First-principles data

beta-cristobalite silicon dioxide in I-42d, under 7.5 GPa / DFT-PBEsol / mean high-frequency relative permittivity 2.528; vs measured: SiO2 (α-quartz, P3121) at ambient pressure: electronic permittivity 2.4
carborundum in Imm2 / GFN1-xTB (tight binding) / mean atomic volume 11.6 Å3/atom; vs measured: SiC (R3m): volume 10.33 Å³/atom (diffraction)
Pd4Ag5Sn3 in P3m1 / DFT-PBEsol / mean atomic volume 17.0 Å3/atom
LiMgBO3 in C2/c / DFT-PBEsol / mean bond length between the Li site and its 8 nearest neighbours 2.328 Å